Simulation summary

* Ca2TiCrO6 (P4/mmm): PBEsol density 4.219 g/cm³, mean distance to the nearest neighbour 2.037 Å, lattice constant a 5.365 Å, lattice constant c 3.775 Å, mean distance from the Cr site to its 6 nearest neighbours 1.877 Å
* ZrSi2O6 (C222), pressurized to 8 GPa: r2SCAN volume 15.7 Å³/atom
* Zr3Ge2SiN8 (Pm): AM05 calculated smallest direct gap 1.936 eV
* rock salt titanium carbide (Fm-3m), +2% (111) biaxial strain: PBE lowest optical phonon at the zone centre (negative if imaginary) 462.0 cm⁻¹
* Mg3HgF8 (Pmmm): PBEsol volume 12.6 Å³/atom
* HfNiSi4 (P2/c), on the lattice of TiNiSi4: r2SCAN density of states within about 0.4 eV of the Fermi level 0.311 states/eV per atom
* SnSi7 (Pm), +1.5% biaxial strain in the (100) plane: PBE lattice constant a 6.501 Å, lattice constant b 4.007 Å, lattice constant c 6.956 Å, density 2.890 g/cm³, mean distance to the nearest neighbour 2.407 Å, shortest distance from Si to its first shell of neighbours 2.345 Å
* DyCr2BP (Cmcm): PBE formation energy -0.51 eV/atom
* Zn4Hg3MgS8 (Pm), +2.25% axial strain in the [100] direction: PBEsol lattice constant a 6.994 Å, lattice constant b 3.895 Å, lattice constant c 12.93 Å, density 5.394 g/cm³, mean distance to the nearest neighbour 2.382 Å, shortest distance from Zn to its first shell of neighbours 2.309 Å
* Ga2SeTe2 (R-3m): PBE+D3(BJ) volume 24.3 Å³/atom
* RuCo3PtSi10 (Cm), at 12 GPa: PBEsol volume 12.7 Å³/atom
* CsCl-type CsBr (Pm-3m), -1.2% biaxial strain in the (110) plane: PBEsol volume 37.7 Å³/atom
* vacancy-ordered double perovskite Cs2PdCl6 (Fm-3m): r2SCAN (remark: doubtful) hole mass (harmonic mean over directions) 2.506 m_e
* NbTaLi2O6 (R-3): PBE0 calculated smallest direct gap 5.211 eV
* TiNiPr2O6 (Fm-3m), pressurized to 8 GPa: r2SCAN net magnetic moment 0.60 μB/atom
* Fe2AlO4 spinel (Fd-3m), +0.75% biaxial strain in the (111) plane: PBEsol volume 10.1 Å³/atom
* GaAuSc (P6_3mc): PBE lattice constant a 4.450 Å, lattice constant c 6.520 Å, density 9.256 g/cm³, mean distance to the nearest neighbour 2.710 Å, shortest distance from Ga to its first shell of neighbours 2.583 Å, longest distance from Ga to its first shell of neighbours 2.583 Å
* GeSi3 (R3m), -1.2% axial strain in the [0001] direction: PBEsol mean electron effective mass 0.28 m_e
* Fe4CaSb12 skutterudite: PBE lattice constant a 9.195 Å; vs measured: a = 9.171 Å (skutterudite)
* Lu3Co6Ni2Ga (P63/mmc): PBE formation energy -0.34 eV/atom
* Al2InPAs2 (I-4m2): PW91 mean electron effective mass 0.09 m_e
* WVSe2Te2, sheet, on the lattice of WMoSe2Te2: PBEsol density of states within about 0.2 eV of the Fermi level 0.514 states/eV per atom
* RuCo2PdSi8 (P4/mmm): LDA density of states within about 0.4 eV of the Fermi level 0.330 states/eV per atom
* GeSi5 (P-3m1): PET-OMAD-S (machine-learned potential) volume 20.4 Å³/atom
* 4H-silicon carbide (P6_3mc), +1.5% (0001) biaxial strain: GW (G0W0 from PBEsol) calculated band gap 3.01 eV; vs measured: unstrained SiC (4H, P63mc): band gap = 3.23 eV (indirect)
* Ca3In2N4 (C2/c): HSE06@PBE calculated smallest direct gap 1.780 eV
* VTiSi2 (Pmmm): r2SCAN formation energy -0.41 eV/atom
* V3Al (Pm-3n): PET-OMat-S (machine-learned potential) (remark: without LO-TO splitting) highest zone-center phonon frequency 343 cm-1
* orthorhombic perovskite barium titanate, -1.2% (001) biaxial strain: PET-MAD-S 1.6 (machine-learned potential) energy relative to the unstrained cell 3.934 meV/atom, mean in-plane stress, positive in tension -4.152 GPa
* Mg11Co2 (I-43m): PBEsol volume 19.0 Å³/atom
* NbKSe2 (P6_3/mmc), -1% (0001) biaxial strain: PET-OMAD-S (machine-learned potential) lowest optical phonon at the zone centre (negative if imaginary) 39.86 cm⁻¹
* indium fluoride (R-3c): optB88-vdW (remark: doubtful: it relaxed to a cell whose proportions differ from the given one's by over 8%) volume 14.4 Å³/atom; vs measured: volume = 15.19 Å³/atom (diffraction)